[PBE0] tetragonal Pb₂TiSnO₆ (P4mm, No. 99): calculated minimum vertical band gap = 4.059 eV
[PBEsol] trigonal MgZn₂O₃ (P3m1, No. 156), +1.5% biaxial strain in the (10-10) plane, other dimensions held: calculated minimum vertical band gap = 1.064 eV; vs measured: MgZn2O3 (alloy, P63mc): band gap 3.99 eV (film, optical transmission)
[r²SCAN] rhombohedral Ti₈C₅ (R-3m, No. 166), -1.5% biaxial strain in the (0001) plane: mean atomic volume = 12.1 Å^3/atom
[PET-OMat-S (machine-learned potential)] MnCoC2O6 (R-3), -0.75% biaxial strain in the (0001) plane: ΔE vs. the undeformed cell = 0.838 meV per atom, ⟨σ∥⟩ (tension positive) = -1.793 GPa
[GW (G0W0@PBEsol)] cubic Al₃InP₄ (P-43m, No. 215), +1% biaxial strain in the (001) plane: calculated minimum vertical band gap = 2.147 eV
[AM05] tetragonal MoAg (P4/mmm, No. 123), +1.2% biaxial strain in the (001) plane: density of states N(E) averaged over approximately EF ± 0.2 eV = 0.716 states/eV per atom, mean Fermi velocity ⟨vF⟩ = 5.867 10⁵ m/s, ⟨σ∥⟩ (tension positive) = 4.315 GPa
[PBE] tetragonal AuAg₉InSn (P4mm, No. 99), +2% uniaxial strain along [001], other dimensions held: calculated energy gap = 0.00 eV
[PET-MAD-S 1.6+D3(BJ) (machine-learned potential)] rhombohedral In₄GaN₅ (R3m, No. 160): mean atomic volume = 14.6 Å^3/atom
[GFN1-xTB (tight binding)] anatase TiO₂, -0.5% biaxial strain in the (110) plane: ΔE vs. the undeformed cell = 0.349 meV per atom, ⟨σ∥⟩ (tension positive) = -1.106 GPa
[PBEsol] Ga3As2Sb (P2/m): density of states N(E) averaged over approximately EF ± 0.4 eV = 0.463 states/eV per atom
[PET-MAD-S 1.6 (machine-learned potential)] hexagonal AgBeSb (P6₃mc, No. 186): c44 = 16.13 GPa, ν_VRH = 0.355, longitudinal sound velocity vl (polycrystalline) = 3.459 km/s, S-wave velocity of the polycrystalline material = 1.640 km/s, elastic-constant Debye temperature TD = 202.6 K
[AM05] MgCr4O8 (F-43m), no spin (remark: doubtful): density of states N(E) averaged over approximately EF ± 0.4 eV = 0.559 states/eV per atom
[PBE+D3(BJ)] W4Se7Te (P3m1), -1.5% biaxial strain in the (0001) plane: (0001) out-of-plane strain = 0.600 %
[PET-OMAD-S (machine-learned potential)] tetragonal HfZrTiGeO₈ (I-4, No. 82), +3% biaxial strain in the (001) plane: mean atomic volume = 10.8 Å^3/atom
[PBE] trigonal Hg₂GaAlO₄ (P-3m1, No. 164): mass per unit volume = 8.854 g/cm³, average nearest-neighbor distance ⟨dNN⟩ = 2.092 Å, length of lattice vector a = 2.995 Å, unit-cell edge length c = 13.56 Å, average Hg-site bond length (2 nearest neighbors) = 2.410 Å
[PBE] monoclinic Ti₂MoIrSi₄ (Pm, No. 6), -4.5% biaxial strain in the (001) plane, other dimensions held (remark: doubtful: the average over energy may be far from the value at the Fermi level itself, and can even change the other way): density of states N(E) averaged over approximately EF ± 0.2 eV = 0.456 states/eV per atom